Calculated properties

[GGA-PBEsol] (10-11) Au4Al surface (R-3m), d_slab = 10.3 Å: average distance from each atom to its closest neighbor = 2.648 Å, slab thickness between the outermost nuclei = 9.726 Å, shortest interatomic distance = 2.524 Å
[GGA-PBEsol] (0001) covellite CuS surface (P63/mmc), d_slab = 5.4 Å: surface formation energy = 0.8 J/m2
[HSE06+D3(BJ)] GeSiO4 (C2221), neutral interstitial Si (Si(i)), calculated in a cell of 24 atoms: computed largest gap near E_F = 3.613 eV, computed HOMO-LUMO gap = 3.613 eV
[SevenNet-l3i5 (machine-learned potential)] Li2TaNbO6 (R3), neutral interstitial O (O(i)), 40-atom supercell, referenced to the pure elements: formation energy = 1.9 eV
[GGA-PBE] VO2(R), (100) surface, d_slab = 6.8 Å: N(E) within ~0.2 eV of E_F = 0.851 states/eV per atom
[LDA] Sc2Ge2S5 (P-3m1), 2D form, thickness 1 layer: electron effective mass m* = 0.25 mₑ
[PW91] PdCoIr2Si8 (Cmmm), Fe at the Ir position (FeIr), substitution level 1/4 (remark: doubtful: it includes the strain energy of another functional's geometry): substitutional energy = 0.9 eV
[GGA-PBE] WSiC2 (R3m), (11-20) surface, 6.2 Å film: average distance from each atom to its closest neighbor = 1.884 Å, slab thickness between the outermost nuclei = 4.898 Å, shortest interatomic distance = 1.806 Å
[PET-MAD-S 1.6+D3(BJ) (machine-learned potential)] Li2AgNbS4 (P-42m): bulk modulus B = 17 GPa
[PBE+U+D3(BJ)] Zn2TeS (P-4m2): volume per atom = 24 Å³/atom
[GGA-PBEsol] InGaPAs (P3m1), neutral As vacancy defect (VAs) (next to 3 Ga and 1 In), 32-atom supercell, referenced to the pure elements (remark: doubtful: it includes the strain energy of another functional's geometry): formation energy = 3.0 eV
[LDA] TiPtSi2 (Pmn21), (100) surface, 5.4 Å film: N(E) within ~0.2 eV of E_F = 0.962 states/eV per atom
[PET-OMat-S (machine-learned potential)] HgPb3S4 (Pm-3m): bulk modulus B = 55 GPa
[GGA-PBE] Y3TlZnP4 (P-43m), neutral Zn vacancy, 36-atom cell: mean outward relaxation of the nearest neighbours around the defect = 0.214 Å, max. displacement of host atoms = 0.214 Å
[PBE0] Sr2TiSnO6 (Fm-3m): computed VBM–CBM gap = 5.6 eV
[r2SCAN0] Hg3STe2 (P3m1): computed largest gap near E_F = 0.649 eV, computed HOMO-LUMO gap = 0.649 eV
[B3LYP] Mo2Se3Te (P3m1): computed largest gap near E_F = 1.520 eV, computed HOMO-LUMO gap = 1.520 eV [lab value: Mo2Se3Te (alloy, P63/mmc): optical gap 1.42 eV (1 layer, photoluminescence peak)]
[PW91] (11-20) wurtzite InN surface (P63mc), d_slab = 5.3 Å: ionization energy = 5.2 eV
[LDA] (100) SrPd2Ge2 surface (I4/mmm), d_slab = 8.7 Å: E_vac − E_F = 4.1 eV
[GGA-PBEsol] (010) Nb2AsP surface (Imm2), d_slab = 5.2 Å: N(E) within ~0.2 eV of E_F = 0.910 states/eV per atom
[MACE-MPA-0+D3(BJ) (machine-learned potential)] WMoS4 (P-6m2): VRH shear modulus G = 41.89 GPa, E_Hill = 105.4 GPa, C11 = 281.5 GPa, C12 = 67.84 GPa, C13 = 15.53 GPa, C33 = 64.80 GPa
[GGA-PBE] Ag6InSn (P4/mmm), neutral Ag vacancy (next to 8 Ag and 4 Sn), 32-atom cell, from the pure elements (remark: doubtful: it includes the strain energy of another functional's geometry): formation energy = 0.3 eV
[r²SCAN] Ga2SeS, 2D form (remark: doubtful): conduction band minimum below the vacuum level = 3.7 eV
[PET-OMat-S+D3(BJ) (machine-learned potential)] InGa3Se4 (Cm), 2D form, thickness 1 layer: enthalpy of formation = -0.5 eV/atom
[GGA-PBE] (11-20) NiPt surface (R-3m), d_slab = 9.4 Å: net magnetic moment μ = 0.6 μB per atom
[r²SCAN] (110) RuIrSi2 surface (P4/mmm), d_slab = 19.0 Å: N(E) within ~0.2 eV of E_F = 0.399 states/eV per atom
[PBE+D3(BJ)] PtSeTe (P3m1), sheet, 1 layer (remark: doubtful): ionization energy = 4.8 eV
[GGA-PBEsol] (111) L12 ScPd3 surface (Pm-3m), d_slab = 9.1 Å: E_vac − E_F = 4.6 eV
[GGA-PBEsol] Gd2O3 (R-3c): a-axis lattice constant = 5.865 Å, c = 15.08 Å, mass per unit volume = 8.038 g/cm3, average distance from each atom to its closest neighbor = 2.265 Å, shortest interatomic distance = 2.265 Å [lab value: Gd2O3 (cubic bixbyite, Ia-3): density 7.62 g/cm³]
[GGA-PBEsol] InGaSb2 (P3m1), (11-20) surface, 4.5 Å film: ionization energy = 5.1 eV
[GGA-PBE] zinc-blende ZnTe, neutral Te vacancy defect (VTe), Zn-rich environment, 32 atoms per supercell: formation energy = 2.0 eV
[GGA-PBE] BaFe2As2, (101) film, about 8 Å thick (remark: doubtful): N(E) within ~0.2 eV of E_F = 1.038 states/eV per atom